Calculated properties

Calculations on PtPd₃ (space group P6̄m2, #187) with EAM (force field) yield a volume per atom of 14.7 A^3/atom.

Calculations on Pt2Cu3 (space group P42/m) with MEAM (force field) yield a volume per atom of 13.2 A^3/atom.

With GGA-PBEsol, we obtain for BaLaSiGe (space group Cmc2₁, #36) a volume per atom of 28.4 A^3/atom.

With PET-MAD-S 1.6 (machine-learned potential), we obtain for Pb₇Sn₂ (space group P3̄1m, #162) a volume per atom of 30.6 A^3/atom.

Calculations on Pt₃In (space group P6₃/mmc, #194) with PET-OMAD-S (machine-learned potential) yield a volume per atom of 16.0 A^3/atom. As measured, Pt3In (Pm-3m) has a volume of 15.86 Å³/atom (diffraction).

With HSE, we obtain for TiTa₄NbGe₃ (space group R3, #146) a volume per atom of 17.9 A^3/atom.

With optB88-vdW, we obtain for Li₄SO (space group P4/mmm, #123) a volume per atom of 12.1 A^3/atom.

Calculations on MgScS₂ (space group R3̄m, #166) with r²SCAN+rVV10 yield a volume per atom of 17.5 A^3/atom.

With HSEsol, we obtain for Hf6AlInP2 (space group Amm2) a volume per atom of 19.8 A^3/atom.

Calculations on ZrMnIn₃ (space group P2/m, #10) with HSE (remark: not the ground state) yield a volume per atom of 21.6 A^3/atom.

With GGA-PBEsol, we obtain for Y3AlO (space group R-3m) a volume per atom of 20.4 A^3/atom.

Calculations on Ag₂HgGeSSe₃ (space group Cm, #8) with PET-MAD-S 1.6+D3(BJ) (machine-learned potential) yield a volume per atom of 25.1 A^3/atom.

Calculations on Nb4B2SnS (space group P-6m2) with GGA-PBEsol yield a volume per atom of 14.9 A^3/atom.

With GGA-PBEsol, we obtain for Mn₃Fe₃Co₅Si₅ (space group R3m, #160) a volume per atom of 10.6 A^3/atom.

With PET-OMat-S (machine-learned potential), we obtain for LiAg₃Cd₂Ge₂Se₆Te₂ (space group P1, #1) a volume per atom of 28.2 A^3/atom.

With MACE-MPA-0 (machine-learned potential), we obtain for CsRbHg₃Sn₂S₈ (space group P1, #1) (remark: doubtful: it relaxed to a cell whose proportions differ from the given one's by over 8%) a volume per atom of 33.2 A^3/atom.